| Compound | Symmetry | Case | observed | Method | Remark | ΔHf [eV/atom] |
|---|---|---|---|---|---|---|
| tetragonal BaFe2As2 | - | - | - | MACE-MPA-0 (machine-learned potential) | - | -0.53 |
| ZrTiMoN3 | Pm | - | - | rSCAN | doubtful: it includes the strain energy of another functional's geometry | -1.44 |
| 1T-Nb2CS2 | P-3m1 | - | - | PBE+D3(BJ) | - | -1.03 |
| Fe2CoNi | P4/mmm | - | - | DFT-PBE | - | 0.01 |
| HfZrGe2O8 | Pm | - | - | DFT-PBEsol | - | -2.59 |
| TiSnS2Se2 | C2/m | sheet, 1 layer | - | PBE+D3(BJ) | - | -0.70 |
| SiSSe | Pc, #7 | - | - | PET-OMAD-S+D3(BJ) (machine-learned potential) | - | -0.56 |
| Lu6AlGaO12 | R-3, #148 | - | - | DFT (LDA) | - | -3.67 |
| Sc3AlN4 | P2/c, #13 | - | - | TPSS | doubtful: it includes the strain energy of another functional's geometry | -1.77 |
| CuPdSn8 | C222, #21 | - | - | DFT-PBEsol | - | -0.16 |
| L12 TiZn3 | - | - | - | DFT-PBEsol | - | -0.21 |
| MgPbSSe | R3m | - | - | SevenNet-0 (machine-learned potential) | - | -0.90 |
| HfZrCN | P4/mmm, #123 | - | - | PET-OMAD-S (machine-learned potential) | - | -1.52 |
| Sn3Ge2SiN8 | Pm, #6 | - | - | PBE+D3 | - | -0.07 |
| SnHf3O8 | P3m1, #156 | - | - | DFT-PBE | - | -2.81 |
| WC-type CrC | P-6m2, #187 | - | - | optB88-vdW | doubtful: it includes the strain energy of another functional's geometry | -0.14 |
| Pb2Si3Ge5 | Cm, #8 | - | - | PET-OMat-S (machine-learned potential) | - | 0.17 |
| TiPtSeS2Te | - | sheet | - | DFT-PBE | - | -0.72 |
| LaYTa2O8 | P2, #3 | - | - | DFT-PBEsol | - | -3.34 |
| BaSr2Sn3O9 | P-3m1, #164 | - | - | MACE-MPA-0 (machine-learned potential) | - | -2.34 |
| Y2ScGaAlN5 | Cm, #8 | - | - | PET-MAD-S 1.6 (machine-learned potential) | - | -1.43 |
| 3R-TaS2 | - | - | TaS2 (P63/mmc): formation enthalpy -354 kJ/mol (powder, Kubaschewski's thermochemical tables) | r2SCAN+D3(BJ) | - | -1.26 |
| FeNiB2 | Pmn2_1, #31 | - | - | DFT (LDA) | doubtful: it includes the strain energy of another functional's geometry | -0.38 |
| AlBPN | Pmc21 | - | - | DFT-PBEsol | - | -0.61 |